First-principles data

At the r²SCAN level, PtNiAl2 (#225) shows a calculated band gap Eg of 0.00 eV.
According to sX-LDA, lead diselenide (PbSe2) (#140) (+1.5% uniaxial strain along [100], other dimensions held) has a calculated band gap Eg of 0.00 eV.
According to TASK, MoPdNi2Ge2 (#99) (-1.5% uniaxial strain along [001], other dimensions held) has a calculated band gap Eg of 0.00 eV.
At the HSE level, Sr4Se2BrCl3 (#8) shows a calculated band gap Eg of 4.46 eV.
At the LMBJ level, AlGa3SnSb2Te (Cm) shows a calculated band gap Eg of 0.90 eV.
According to r²SCAN-L, HfSn3S3Se5 (#156) has a calculated band gap Eg of 0.78 eV.
At the HSE level, YCuS2 (#156) shows a calculated band gap Eg of 2.48 eV.
At the MS2 level, Al4N3P (Cm) shows a calculated band gap Eg of 0.39 eV.
According to HSE, RhCu2In (#123) has a calculated band gap Eg of 0.00 eV.
At the HSE level, Mg2CaI6 (#12) shows a calculated band gap Eg of 4.42 eV.
According to DSH, Hf2ZrSiO8 (#82) has a calculated band gap Eg of 7.12 eV.
According to r²SCAN+SOC, ZrSiC2 (#31) has a calculated band gap Eg of 0.00 eV.
According to HSE, Ga3Al2N5 (I-4m2) has a calculated band gap Eg of 3.79 eV. As measured, Al0.4Ga0.6N (alloy, wurtzite, P63mc) has a band gap of 4.22 eV (film, 295 K, optical transmission).
According to sX-LDA, BaLaZn2Si2 (#164) (-1% biaxial strain in the (0001) plane) has a calculated band gap Eg of 0.00 eV.
At the HSE level, SnZrI6 (#148) shows a calculated band gap Eg of 1.73 eV.
According to TPSS, GeSn (Pmma) (on the lattice of SiSn) has a calculated band gap Eg of 0.00 eV.
According to GGA-PBEsol, Bi2S2Se (#71) has a calculated band gap Eg of 0.75 eV.
At the HSE level, CGe2Si2 (#44) shows a calculated band gap Eg of 0.00 eV.
According to HSE, Y2W2S9 (P-1) has a calculated band gap Eg of 1.07 eV.
At the HSE level, LiNi3 (#221) shows a calculated band gap Eg of 0.00 eV.
At the r²SCAN level, MoCuZn (P4mm) shows a calculated band gap Eg of 0.00 eV.
According to SCAN, germanium(II) oxide (GeO) (#198) has a calculated band gap Eg of 2.98 eV.
At the revPBE0+SOC level, wolframite-type ScTaO4 (P2/c) (+2% uniaxial strain along [100]) shows a calculated band gap Eg of 6.58 eV.
According to r²SCAN, YRh3Al2 (#191) has a calculated band gap Eg of 0.00 eV.
According to r²SCAN0, PtSiS (#29) (at 5 GPa) has a calculated band gap Eg of 2.80 eV.
At the HSE level, TaMoIrPt (#47) shows a calculated band gap Eg of 0.00 eV.
At the r²SCAN-L level, Ti2Ge3C5 (P3m1) (on the lattice of Ti2Si3C5) shows a calculated band gap Eg of 1.03 eV.
According to HSE, Al5N2P2As (#160) (-3% uniaxial strain along [1-100]) has a calculated band gap Eg of 0.00 eV.
At the HISS level, Ti2Ni (#139) (+1.2% biaxial strain in the (001) plane) shows a calculated band gap Eg of 0.00 eV.
According to HSE, CsAlC2S3O3 (#1) has a calculated band gap Eg of 2.99 eV.
At the MS2 level, Ta3In (P4/mmm) (+2.4% biaxial strain in the (100) plane) shows a calculated band gap Eg of 0.00 eV.
According to PBE0, Ba2MnTeO6 (#225) (+0.75% biaxial strain in the (001) plane) (remark: not the ground state) has a calculated band gap Eg of 2.97 eV.